Simulation summary

- cobalt (Co) (Fm-3m, cubic), face-centered cubic starting structure: r²SCAN computed band gap 0.00 eV; vs observed: band gap = 0 eV (A1, metallic, no gap)
- ilmenite-type zinc metastannate, +3% (0001) biaxial strain, out-of-plane dimension fixed: PBEsol (remark: doubtful) computed band gap 1.02 eV; vs observed: unstrained ZnSnO3 (R-3): optical gap = 3.7 eV (at an unstated temperature, by optical absorption)
- ruthenium silver sulfide Ru3AgS3 (P63/m, hexagonal): SCAN computed band gap 0.00 eV
- Y2ScAlN4 (R-3m), +1.5% biaxial strain in the (10-10) plane: r²SCAN computed band gap 0.73 eV
- HfZr4C2N3 (R-3m, rhombohedral), ε_[0001] = +2.4%, uniaxial: r²SCAN+rVV10 computed band gap 0.00 eV
- BiSbSe3, 2D form, ε_biax = +4.8% in plane: r²SCAN computed band gap 0.49 eV
- Cs2PNO6 (Pm, monoclinic), under biaxial strain of -1% in the (100) plane: PBE0@PBE computed band gap 5.89 eV
- rhombohedral barium titanate, +3% (0001) biaxial strain, out-of-plane dimension fixed: GW (G₀W₀@PBE) computed band gap 4.25 eV; vs observed: BaTiO3 (P4mm): band gap = 3.3 eV (n-type)
- HfTiS2Se2, 2D form, uniaxial Δa/a0 = +1.5%, with a the shortest lattice vector: SCAN computed band gap 0.47 eV
- rubidium hexafluorozirconate (Rb2ZrF6) (P-3m1, trigonal): HSE03 computed band gap 8.71 eV
- alpha-PbO2-type SnO2 (Pbcn): r²SCANh computed band gap 2.83 eV; vs observed: SnO2 (Pbcn): band gap = 3.74 eV (film, optical transmission)
- PtRuGeSi (P4mm, tetragonal): PBE computed band gap 0.00 eV